First-principles data

According to PBE0@PBE, CaC2-type barium peroxide (+2.4% (001) biaxial strain) has a calculated Eg (direct) of 4.553 eV.

According to PBE+D3(BJ), 2H-SnS2 in P-3m1 (at 6 GPa) has a lowest optical phonon frequency at Γ (imaginary shown as negative) of 219.9 1/cm.

According to HSE06@PBE, cristobalite-type boron phosphate (+3% (100) biaxial strain) has a calculated Eg (direct) of 9.289 eV.

According to PET-OMAD-S (machine-learned potential), scheelite SrWO4 in I41/a has a bulk elastic modulus of 70 GPa. As measured, SrWO4 (I41/a) has a bulk modulus of 64 GPa.

At the DFT (PBEsol) level, L21 ScCu2In shows a theoretical density of 7.544 g/cm3, a nearest-neighbor distance averaged over all atoms of 2.737 angstrom, an a-axis lattice constant of 6.321 angstrom and an average In-site bond length (8 nearest neighbors) of 2.737 angstrom. Experimentally, it has a = 6.362 Å (diffraction).

According to PET-OMat-S (machine-learned potential), fluorite calcium fluoride (-1.5% (001) biaxial strain) has a directionally averaged lattice thermal conductivity κL at 300 K of 8.497 W/(m K), a lattice contribution to the thermal conductivity normal to the c axis at 300 K of 8.227 W/(m K), a lattice thermal conductivity parallel to c (300 K) of 9.038 W/(m K) and a lattice thermal conductivity (κxx + κyy + κzz)/3 at 300 K with one isotope per element of 8.536 W/(m K). In the lab, unstrained CaF2 (Fm-3m) shows a thermal conductivity of 9.7 W/(m K) (295 K, two-strip method) and a thermal conductivity of 10 W/(m K) (300 K). In the lab, unstrained CaF2 (cubic, Fm-3m) shows a thermal conductivity of 9.71 W/(m K) (single crystal, 309 K).

According to DFT (r2SCAN), BInN2 in I-42d, tetragonal has a calculated band gap of 2.23 eV.

According to PET-OMAD-S (machine-learned potential), magnesium sulfide in P6_3mc, hexagonal has a bulk elastic modulus of 56 GPa. In the lab, MgS (Fm-3m) shows a bulk modulus of 78.9 GPa.

At the PET-OMat-S (machine-learned potential) level, MoWSi4 in Cmmm, orthorhombic shows a mean atomic volume of 13.6 A^3/atom.

At the PET-OMat-S (machine-learned potential) level, TiTaN in P3m1, trigonal shows a bulk elastic modulus of 221 GPa.

At the DFT (PBEsol) level, cubic rubidium sulfide (under 4 GPa) (remark: doubtful) shows a direction-averaged hole mass mh (harmonic mean) of 1.995 m₀.

According to DFT (PBEsol), calcite-type cadmium carbonate (under 12 GPa) has a lowest optical phonon frequency at Γ (imaginary shown as negative) of -37.86 1/cm.